## Pb6S5Se (space group C2/m), at p = 2 GPa
DFT-r2SCAN results
atomic volume: 26.3 A^3/atom

## ordered PtS0.5Te0.5, ultrathin sheet, uniaxial Δa/a0 = -0.5%, with a the shortest lattice vector
DFT (LDA) results
density of electronic states g(E) within roughly 0.2 eV on either side of the Fermi level: 0.551 states/eV per atom
strain energy Es: 0.115 meV atom⁻¹
uniaxial stress as force per unit width (positive for tension): -0.233 N/m

## Zn2SrPAs (space group P4mm)
DFT-r2SCAN results
theoretical smallest valence-to-conduction band gap at the same k-point: 0.638 eV

## rock-salt BaTe (space group Fm-3m), -1.5% uniaxial strain along [111]
DFT-PBEsol results
softest optical mode frequency at q = 0 (negative if unstable): 95.37 cm^-1
mean high-frequency relative permittivity: 6.379
long-wavelength index of refraction (isotropic average): 2.526
experiment: unstrained BaTe (Fm-3m): refractive index = 2.44 (at 589 nm); unstrained BaTe (rock-salt, Fm-3m): electronic permittivity = 5.3

## copper(II) chloride (space group Fm-3m)
MACE-MPA-0 (machine-learned potential) results
remark: doubtful: it includes the strain energy of another functional's geometry
energy difference ΔE with respect to the P4/mmm phase: 287.4 meV atom⁻¹

## L12 ZrIr3 (space group Pm-3m), +1% biaxial strain in the (001) plane
DFT-r2SCAN results
theoretical VBM–CBM gap: 0.00 eV

## ordered Hf0.5Zr0.5Se2, ultrathin sheet
HSEsol results
theoretical smallest valence-to-conduction band gap at the same k-point: 1.032 eV

## rhombohedral perovskite potassium niobate, uniaxial strain ε = -1% along [11-20]
CHGNet 0.3.0 (machine-learned potential) results
atomic volume: 13.7 A^3/atom
experiment: unstrained KNbO3 (P4mm): volume = 12.98 Å³/atom (diffraction)